As measured, CdS (hexagonal, P63mc) has a bulk modulus of 59 GPa (293 K, polycrystal average from single-crystal data). At the GGA-PBEsol level, zincblende CdS shows a bulk modulus B0 of 62 GPa.
At the GGA-PBE level, Fe12Co9Ga2B6 [Fm-3m] shows an a of 10.55 Å.
At the rev-vdW-DF2 level, MgSnO2 [No. 25] shows a density of 4.252 g/cm3, an average nearest-neighbor distance of 2.055 Å, an a of 5.518 Å, a lattice parameter b of 5.525 Å, a cell parameter along the c axis of 8.969 Å and a mean bond length between the Mg site and its 4 nearest neighbours of 1.998 Å.
According to PBE+SOC, InAlSb2 [P-4m2] (at 4 GPa) has a V/N of 31 A^3/atom.
According to PET-MAD-S 1.6 (machine-learned potential), HfGeSi4N8 [No. 6] has a V/N of 12 A^3/atom.
According to PBE+D3(BJ), GeSc2Se2Te2 [No. 160] (at 2 GPa) has a V/N of 25 A^3/atom.
According to GGA-PBEsol, NaLiS2 [No. 156] (+1.5% biaxial strain in the (0001) plane) has an a of 4.284 Å, a cell parameter along the c axis of 9.791 Å, a density of 2.007 g/cm3, an average nearest-neighbor distance of 2.457 Å, a shortest center-to-vertex distance in the Na coordination polyhedron of 2.700 Å and a maximum first-shell bond length around sodium of 2.885 Å.
Measurements on Ta (Im-3m) find a volume of 18.01 Å³/atom (diffraction). At the GGA-PBEsol level, Ta [No. 229] shows a V/N of 18 A^3/atom.
According to HSE06@PBE, YInGaN3 [No. 12] has a theoretical Eg^dir of 1.851 eV.
At the GGA-PBEsol level, body-centered cubic Mg shows a DOS within ~0.2 eV of EF of 0.424 states/eV per atom.
At the HSE03 level, SnSi13 [No. 146] shows a theoretical bandgap of 1.0 eV.
As measured, unstrained GaN (P63mc) has a volume of 11.52 Å³/atom (diffraction). At the GFN1-xTB (tight binding) level, wurtzite GaN [P63mc] (+3.6% biaxial strain in the (11-20) plane) shows a V/N of 14 A^3/atom.
Measurements on TaS2 (2H, P63/mmc) find a highest zone-centre phonon of 400 cm⁻¹ (Raman spectroscopy). According to r2SCAN+rVV10, 1T-TaS2 (remark: without LO-TO splitting) has a maximum zone-center phonon frequency (no LO-TO splitting) of 380 1/cm.
At the GLLB-SC level, GaB2N2P [No. 8] (remark: doubtful) shows an orientationally averaged effective hole mass (harmonic average) of 0.497 m0.
According to r²SCAN, Zn4SSe2Te [No. 8] has a V/N of 23 A^3/atom.
According to PBE+D3(BJ), TaWSe4 [P-6m2] (-0.75% uniaxial strain along [11-20]) has a mean lateral strain ε_lat of 0.185 %.
According to PBE+D3(BJ), SnSSe [No. 12] (-0.5% uniaxial strain along [010]) has a V/N of 24 A^3/atom.
According to rVV10, ZnSn5Se6 [Cmm2] (remark: doubtful: it includes the strain energy of another functional's geometry) has a formation energy from the elements of -0.3 eV per atom.
According to GGA-PBEsol, TaNbN2 [No. 187] has a V/N of 11 A^3/atom.
According to WC, BaMnZn2 [No. 123] (spins ferromagnetic) has a magnetization M of 0.9 Bohr magnetons per atom.
At the GGA-PBE level, TaNb5N6 [Pmm2] shows an a of 2.953 Å, a lattice parameter b of 8.643 Å, a cell parameter along the c axis of 5.116 Å, a density of 9.276 g/cm3, an average nearest-neighbor distance of 2.228 Å and a shortest center-to-vertex distance in the Ta coordination polyhedron of 2.223 Å.
At the Stillinger-Weber (force field) level, CdHgSSe [No. 25] (+2.4% biaxial strain in the (001) plane) shows an energy relative to the unstrained structure of 7.946 meV per atom and an average of the two in-plane principal stresses (tension taken as positive) of 1.964 GPa.
At the rev-vdW-DF2 level, GeBi2Sb2I2 [No. 166] (-2.4% biaxial strain in the (0001) plane, other dimensions held) shows an energy relative to the unstrained structure of 10.65 meV per atom and an average of the two in-plane principal stresses (tension taken as positive) of -2.177 GPa.
At the GGA-PBEsol level, CuBiO2 [P4mm] shows a DOS within ~0.2 eV of EF of 0.182 states/eV per atom and a ⟨vF⟩ of 5.295 10⁵ m/s.
At the optB88-vdW level, Zn4Se3S [No. 221] shows a theoretical bandgap of 0.0 eV.
According to r²SCAN, SbGa2As3 [No. 44] (remark: doubtful: it includes the strain energy of another functional's geometry) has a formation energy from the elements of -0.1 eV per atom.
At the DFT-LDA level, zincite (ZnO) (remark: doubtful: it includes the strain energy of another functional's geometry) shows a ΔE (vs. P42/mnm phase) of -37.21 meV per atom.
At the GGA-PBE level, Ge3Si [No. 156] (-0.5% uniaxial strain along [0001]) (remark: without LO-TO splitting) shows a maximum zone-center phonon frequency (no LO-TO splitting) of 385 1/cm.
At the GGA-PBEsol level, InGaAlP3 [Imm2] shows a maximum first-shell bond length around gallium of 2.383 Å.
According to GGA-PBE, PtIrGeSi [No. 31] has a density of 12.99 g/cm3, an average nearest-neighbor distance of 2.456 Å, an a of 3.636 Å, a lattice parameter b of 5.562 Å, a cell parameter along the c axis of 6.168 Å and a mean bond length between the Ir site and its 10 nearest neighbours of 2.708 Å.
Experiment gives unstrained SrSi2 (I41/amd) a volume of 22.63 Å³/atom (diffraction). According to GGA-PBE, β-SrSi2 (+1.2% uniaxial strain along [001]) has a V/N of 23 A^3/atom.
According to WC, LaNiSi [I41md] (-4.5% biaxial strain in the (001) plane) has a V/N of 19 A^3/atom.